First-principles data

Compound; Space group; System; experiment; Theory; Remark; Mean atomic volume [A^3/atom]
orthorhombic Rh3CuZn4; Cmcm; -; -; PET-OMat-S (machine-learned potential); -; 14
tetragonal HfPd; P4/nmm; (110) plane strained biaxially by +1.5%; -; DFT (PBEsol); -; 18
monoclinic SO4; C2/c; -; SO4 (F-43m): volume 17.67 Å³/atom (diffraction); rVV10; doubtful; 14
Mg2ZrGeN4; P2/m; -; -; PET-OMat-S (machine-learned potential); -; 11